First-principles data

Sb₆O₈S in R3̄ / r2SCAN / bulk modulus B_0: 36 GPa
Sc₄As₃Te in Cmmm / PBEsol / bulk modulus B_0: 88 GPa
TaWCN in P6̄m2 / PBEsol / bulk modulus B_0: 369 GPa
NbOsSb in F4̄3m / PBEsol / bulk modulus B_0: 198 GPa
LiNiH₃ in Pm3̄m / HSE06 / bulk modulus B_0: 98 GPa
NbV2Au9 in P-3m1 / PBEsol / bulk modulus B_0: 164 GPa
SnSbAs2 in Cm / PET-OMAD-S (machine-learned potential) / bulk modulus B_0: 52 GPa
wurtzite zinc selenide, at 2 GPa / PET-OMAD-S (machine-learned potential) / bulk modulus B_0: 71 GPa [measured: ZnSe (F-43m) at ambient pressure: bulk modulus = 62.4 GPa]
Nb₅VIn₂ in I4/mmm / MACE-MPA-0 (machine-learned potential) / bulk modulus B_0: 126 GPa
Cu3SbS4 in P-43m / optB88-vdW / bulk modulus B_0: 67 GPa
Sc₂CuPdAl₂ in C2/m / PBEsol / bulk modulus B_0: 116 GPa
Sr₂BaPbTe₄ in P2/m / PET-OMAD-S (machine-learned potential) / bulk modulus B_0: 36 GPa
Mg₄Mn₃RuAl₄ in Immm / PBEsol / bulk modulus B_0: 73 GPa
VPd2Ni in P4/mmm / PBEsol / bulk modulus B_0: 216 GPa
Lu₂Sc₂S₄BrCl₃ in Fmm2 / rVV10 / bulk modulus B_0: 32 GPa
KMg₄Sb₃ in R3̄m / MACE-MPA-0+D3(BJ) (machine-learned potential) / bulk modulus B_0: 31 GPa
Cd₂Cu₂SiGe in P6̄m2 / PBEsol / bulk modulus B_0: 87 GPa
SrSiNb2O8 in C2/m / HSE12s / bulk modulus B_0: 63 GPa
FrLiMgTeSe in C222₁ / PET-MAD-S 1.6+D3(BJ) (machine-learned potential) / bulk modulus B_0: 22 GPa
PbZn₃TeSe₃ in Pm / HISS / bulk modulus B_0: 45 GPa
CaZnGa₄O₈ in F4̄3m / PBEsol / bulk modulus B_0: 168 GPa
Ta₂VB₄ in Immm / SevenNet-l3i5 (machine-learned potential) / bulk modulus B_0: 291 GPa
HfPtPd₂ in P4/mmm / PET-OMAD-S (machine-learned potential) / bulk modulus B_0: 197 GPa
MgPbP₂ in I4̄2d / r2SCAN / bulk modulus B_0: 55 GPa